DFT results

According to r2SCAN meta-GGA, a dilute Se solute in Hf5TaC4 (C2/m) has a solution energy of Se on the C site of -0.52 eV, an E<sub>sol</sub>(Se_C) at the solubility limit of 2.33 eV and a Se_C defect relaxation volume ΔV<sub>rel</sub> of 15.4 Å3.
At the r2SCAN meta-GGA level, Ag<sub>2</sub>GeO<sub>3</sub> (P2<sub>1</sub>2<sub>1</sub>2<sub>1</sub>) shows a cell volume per atom of 14.3 A^3/atom.
According to r2SCAN meta-GGA, Sr<sub>4</sub>PI<sub>5</sub> (C2/m) has a ρ<sub>calc</sub> of 4.05 g cm⁻³, an E<sub>hull</sub> (compound itself excluded from the hull) of 8 meV per atom and a cohesion energy of 3.54 eV atom⁻¹.
At the r2SCAN meta-GGA level, CaHo<sub>8</sub>Cu<sub>8</sub>Pb<sub>7</sub> (Fmm2) (remark: 4f moments left out) shows a magnetic moment per atom of 0.00 Bohr magnetons per atom.
According to r2SCAN+rVV10, the (001) facet of Hg1 Li2 Sn1 Te4 (I-42m) has a surface energy γ of 0.38 J m-2.
At the r2SCAN+rVV10 level, the Li<sub>2</sub>TeO<sub>4</sub>(100) surface (P4<sub>1</sub>22) shows a semi-local DFT electron affinity (EA) of 3.51 eV and an ionization potential (semilocal DFT) of 6.79 eV.
According to HSE06 hybrid DFT, orthorhombic perovskite BiInO<sub>3</sub> (Pna2<sub>1</sub>) has a calculated E<sub>g</sub> (direct) of 4.25 eV.
At the the RPA on formation and cohesion (on r2SCAN's orbitals) level, ZrCoP (Pnma) shows an atomisation energy per atom within the random phase approximation (RPA) of 5.68 eV atom⁻¹.
According to revTPSS, Fe2P-type Pd<sub>2</sub>Si has a cell volume per atom of 13.8 A^3/atom. Experiment gives it a volume of 13.94 Å³/atom (diffraction).
At the r2SCAN meta-GGA level, Mn<sub>2</sub>CoB<sub>2</sub> (Cmmm) shows a ρ<sub>calc</sub> of 6.88 g cm⁻³, an E<sub>hull</sub> (compound itself excluded from the hull) of 38 meV per atom, a cohesion energy of 5.07 eV atom⁻¹ and a DOS at E<sub>F</sub> of 0.34 per eV per atom.
According to r2SCAN+U, the La<sub>3</sub>VO<sub>6</sub>(110) surface (Cmc2<sub>1</sub>) has an IP of 2.35 eV.
According to r2SCAN meta-GGA, SmMgIn (P-62m) has a ρ<sub>calc</sub> of 6.08 g cm⁻³, an E<sub>hull</sub> (compound itself excluded from the hull) of -96 meV per atom and a DOS at E<sub>F</sub> of 0.13 per eV per atom.
At the r2SCAN+U level, CaFeSi<sub>2</sub>O<sub>6</sub> (C2/c) shows a K<sub>0</sub> of 117 GPa. In experiments on it, the bulk modulus is 118 GPa (single crystal, single-crystal X-ray P-V data to 9.97 GPa).
At the r2SCAN+U level, Y<sub>4</sub>Ti<sub>3</sub>SnO<sub>14</sub> (R-3m) shows a ρ<sub>calc</sub> of 5.30 g cm⁻³ and an E<sub>hull</sub> (compound itself excluded from the hull) of 4 meV per atom.
According to r2SCAN+rVV10, A15 Mo<sub>3</sub>Sn (Pm-3n) has a K<sub>0</sub> of 236 GPa.
According to r2SCAN meta-GGA, Ti<sub>4</sub>CoN<sub>2</sub> (Cmcm) has an elongation of the Wulff polyhedron of 1.1, a flatness of the minimum-surface-energy crystal shape of 1.03, a percentage area of the main crystallographic form in the equilibrium habit of 43.9 %, an average surface energy of the equilibrium crystal shape of 2.28 J m-2 and an energy of formation for a particle 5 nanometres in size of -1.073 eV atom⁻¹.
At the r2SCAN meta-GGA level, H at an interstitial site (H<sub>i</sub>) in MgPd<sub>2</sub> (Pnma) shows a net spin moment change of the simulation cell after inserting one hydrogen atom of 0.00 μ_B.
At the r2SCAN+rVV10 level, interstitial F in HgSn3SbP (P21/m) shows a binding energy E<sub>b</sub> of one inserted F atom of 2.94 eV, a ΔV on adding one F atom of 17.2 Å3 and a net spin moment change of the simulation cell after inserting one fluorine atom of 0.00 μ_B.
At the r2SCAN meta-GGA level, La<sub>3</sub>BiS<sub>6</sub> (P2<sub>1</sub>/m) shows a K<sub>0</sub> of 73 GPa.
According to r2SCAN meta-GGA, the (21-1) surface of HfZr4O (C2/c) has a surface energy γ of 1.98 J m-2.
At the HSE06+D3 level, SbB31N32 (Imm2) shows a calculated energy gap including spin-orbit interaction of 1.56 eV, a ρ<sub>calc</sub> of 2.55 g cm⁻³ and an E<sub>hull</sub> (compound itself excluded from the hull) of 189 meV per atom.
At the r2SCAN meta-GGA level, a neutral N monovacancy (V<sub>N</sub>) in ZrTiInN (P-3m1) (N-rich) shows an energy of formation of 4.70 eV.
At the r2SCAN meta-GGA level, the (010) surface of Nd5Ni6In11 (Cmmm) (no spin) shows a work function Φ of 4.14 eV.
At the r2SCAN+rVV10 level, GdNi2Ga (Pmma) (remark: the magnetic order is undecided) shows a largest atom-resolved magnetic moment of 7.04 μ_B, a volume magnetization μ<sub>0M</sub> of 1.30 T, a magnitude of the spin polarisation of the Fermi-level density of states of 17 % and a magnetic energy difference ΔE = E<sub>other</sub> − E<sub>FM</sub> (lowest-energy other order) of 0.0 meV per magnetic atom.
At the r2SCAN meta-GGA level, Mg<sub>7</sub>Pt<sub>2</sub>Au<sub>2</sub> (I4/mmm) shows a ρ<sub>calc</sub> of 8.20 g cm⁻³, an E<sub>hull</sub> (compound itself excluded from the hull) of 64 meV per atom, a cohesion energy of 3.34 eV atom⁻¹ and a DOS at E<sub>F</sub> of 0.28 per eV per atom.
At the derived from HSE06, and from the study of self-trapping (r2SCAN, with the carrier's self-interaction removed), with any spin-orbit correction level, Bi2Si2O7 (C2/m) shows a calculated bandgap with any SOC correction, minus the depth of the hole polaron level of 2.01 eV.
At the G0W0@r2SCAN level, Sc2I3 (C2/m) shows a calculated E<sub>g</sub>^G₀W₀ of 1.09 eV.
According to r2SCAN+rVV10, the AgMg<sub>2</sub>InTe<sub>4</sub>(101) surface (I-42m) has a surface energy γ of 0.50 J m-2.
At the r2SCANh level, Ag8Zn16Po(BO4)7(BO3) (Cm) (no spin) shows a cell volume per atom of 10.7 A^3/atom.
According to MS2, Mg17GaAl11 (Cm) has an enthalpy of formation of -0.04 eV atom⁻¹.
According to r2SCAN meta-GGA, Mg4AuTi5O16 (P1) has a calculated band-gap energy of 0.79 eV.
According to r2SCAN+rVV10, Cu<sub>2</sub>HfSe<sub>3</sub> (C2/m) has a K<sub>0</sub> of 59 GPa.